Task: estimate the HSEsol result for potassium cadmium antimonide (KCdSb) (#129).
Answer: magnetic moment per atom 0.00 Bohr magnetons per atom

Q: What does r2SCAN+rVV10 give for zinc telluride (ZnTe) (#216)?
A: The magnetic moment per atom is 0.00 Bohr magnetons per atom.

Measurements on PdHg (P4/mmm) find a volume of 16.95 Å³/atom (diffraction).
Q: What does r²SCAN give for the Pd-Hg compound PdHg (#63)?
A: The V/N is 18.2 Å³/atom.

In experiments on Ag2PtCl6 (Fm-3m), the formation enthalpy is -528 kJ/mol (298 K).
Q: What does PBE give for silver platinum chloride (Ag2PtCl6) (#148)?
A: The enthalpy of formation is -0.53 eV/atom.

Task: estimate the r²SCAN result for the Mn-Pt-Cu compound Mn3Pt5Cu2 (#83).
Answer: magnetic moment per atom 0.00 Bohr magnetons per atom

Task: estimate the HSE06 result for Cs2PtTe2 (Cmcm).
Answer: theoretical direct gap Eg^dir 0.94 eV

Task: estimate the r²SCAN result for titanium tantalum nickel carbide (TiTa2Ni2C3) (#139).
Answer: enthalpy of formation -0.56 eV/atom

Task: estimate the PBE result for the Gd-Pd-In-Sn compound Gd2Pd4InSn (#123).
Answer: enthalpy of formation -0.80 eV/atom